Computed values

| Formula | Space group | System | observed | Theory | Remark | Result |
|---|---|---|---|---|---|---|
| Mo<sub>5</sub>Hf<sub>5</sub>Ge<sub>6</sub> | P321, No. 150 | neutral Hf vacancy defect (15-fold site), 32-atom host supercell | - | hybrid DFT (HSE06) | - | electronic density of states near the Fermi level (within about 0.4 eV) 0.390 states/eV per atom |
| AlIrV<sub>6</sub> | Pm-3, No. 200 | - | - | hybrid DFT (HSE06) | - | electronic density of states near the Fermi level (within about 0.4 eV) 0.625 states/eV per atom |
| MgRh2Zn3 | P21/m | (010) surface, 8.1 Å film | - | AM05 | - | E<sub>vac</sub> − E<sub>F</sub> 3.77 eV |
| C54 TiSi<sub>2</sub> | Fddd, No. 70 | - | a = 4.8, b = 8.268, c = 8.552 Å (diffraction, on the paper's own axes) | DFT (r2SCAN) | - | a-axis lattice constant 4.779 Å; b-axis length 8.226 Å; c-axis lattice parameter 8.523 Å |
| ScV4Ru5 | P4/mmm | - | - | hybrid DFT (HSE06) | - | electronic density of states near the Fermi level (within about 0.2 eV) 0.803 states/eV per atom |
| Y2Pd5Ag | I4/mmm | neutral Y-on-Pd antisite (next to 8 Pd and 4 Y), 32-atom cell, from the pure elements | - | hybrid DFT (HSE06) | doubtful: it includes the strain energy of another functional's geometry | E<sub>f</sub> 2.01 eV |
| GaInB<sub>2</sub>As<sub>4</sub> (010) | P1, No. 1 | thickness t = 9.2 Å | - | DFT-PBEsol | - | IP 5.01 eV |
| Sn<sub>4</sub>Sr<sub>8</sub>PO<sub>15</sub> | Cmm2, No. 35 | - | - | PBEsol+SOC | - | maximum local spin moment 0.301 Bohr magnetons; largest orbital moment magnitude on any atom 0.001 Bohr magnetons |
| MnO<sub>2</sub> | Pnnm, No. 58 | neutral Mn vacancy defect, 24-atom host supercell | - | DFT-PBEsol | - | electronic density of states near the Fermi level (within about 0.4 eV) 0.474 states/eV per atom; degree of spin polarisation around E<sub>F</sub> -15.26 %; net μ<sub>spin</sub> per cell 3.496 Bohr magnetons; maximum local spin moment 2.090 Bohr magnetons |
| NiRh<sub>2</sub>YB | P2/m, No. 10 | Ni-site Ag, site fraction 1/6 | - | hybrid DFT (HSE06) | - | electronic density of states near the Fermi level (within about 0.4 eV) 0.228 states/eV per atom |
| Mg2Cd4SSe5 | Pm | Te substituting for Se (site 1 of 5), 1 in 10 | - | hybrid DFT (HSE06) | doubtful: it includes the strain energy of another functional's geometry | energy of substitution 0.63 eV |
| α-quartz GeO<sub>2</sub> | - | - | band gap = 6.6 eV (hexagonal, quartz type) | hybrid DFT (HSE06) | - | calculated band gap E<sub>g</sub> 5.54 eV |
| Al<sub>2</sub>GaAg<sub>3</sub> | Pmmn, No. 59 | - | - | PET-OMAD-S (machine-learned potential) | - | Hill-averaged shear modulus G<sub>H</sub> 36.51 GPa; VRH Young's modulus 97.17 GPa; ν (Hill average) 0.331; aggregate compressional wave velocity V<sub>P</sub> 4.342 km s⁻¹; transverse elastic wave velocity in the polycrystal 2.183 km s⁻¹; Debye temperature from elastic constants 288.3 K |
| Ti2ZrMoTe8 | P2/m | sheet, 2 layers | - | hybrid DFT (HSE06) | not the ground state | electronic density of states near the Fermi level (within about 0.2 eV) 0.216 states/eV per atom; maximum local spin moment 2.123 Bohr magnetons |
| Zn<sub>2</sub>Pd<sub>3</sub>Pt<sub>2</sub> | - | slab cut parallel to the (100) plane, film thickness ~13 Å, plane indexed on the ordered lattice, Ni replacing the outermost Pd atoms | - | DFT-PBEsol | - | degree of spin polarisation around E<sub>F</sub> -30.61 %; maximum local spin moment 0.630 Bohr magnetons |
| KO | Cmce | (110) surface, 9.6 Å film | - | DFT (r2SCAN) | - | IP 2.45 eV |
| Ta<sub>2</sub>SrO<sub>6</sub> | P4/mmm, No. 123 | - | Ta2SrO6 (orthorhombic, Pnma): band gap = 4.4 eV | DFT (LDA) | - | calculated widest band gap in the vicinity of the Fermi level 2.042 eV; calculated HOMO-LUMO gap 2.042 eV |
| Al3PAs2 | I-4m2 | (100) surface, 6.0 Å film | - | DFT-PBEsol | - | average nearest-neighbor distance 2.403 Å; distance between the top and bottom atomic planes of the slab 4.478 Å; minimum interatomic distance 2.350 Å |
| Al<sub>2</sub>SSe<sub>2</sub> | Imm2, No. 44 | neutral Se vacancy defect, 45-atom host supercell | - | hybrid DFT (HSE06) | - | calculated widest band gap in the vicinity of the Fermi level 2.188 eV; calculated HOMO-LUMO gap 2.188 eV |
| Ca<sub>2</sub>SiO<sub>4</sub> (010) | C2/c, No. 15 | thickness t = 11.0 Å | - | HISS | - | calculated band gap E<sub>g</sub> 5.97 eV |
| CdMg<sub>5</sub>Ir<sub>8</sub>Si<sub>2</sub> | Amm2, No. 38 | - | - | DFT (r2SCAN) | - | volume per atom 14.3 Å³/atom |
| KLi2As | Pmmn | Mn substituting for Li, 1 in 32 | - | DFT (r2SCAN) | - | a-axis lattice constant 4.442 Å; b-axis length 6.642 Å; c-axis lattice parameter 6.357 Å; mean dopant–neighbour distance over the 6 closest atoms 2.627 Å; volumetric strain based on volume per atom 0.785 % |
| AlW<sub>2</sub> (11-20) | P-3m1, No. 164 | thickness t = 13.3 Å | - | DFT-PBEsol | - | electronic density of states near the Fermi level (within about 0.2 eV) 0.653 states/eV per atom |
| TiSnTaSe6 | P3m1 | P substituting for Se (site 6 of 6), 1 in 24 | - | HSE06+D3(BJ) | - | electronic density of states near the Fermi level (within about 0.4 eV) 0.208 states/eV per atom |